DFT results

brookite TiO2 (Pbca) by GFN1-xTB (tight binding) -> volume 9.6 Å³ per atom; vs experiment: volume 10.72 Å³/atom (diffraction)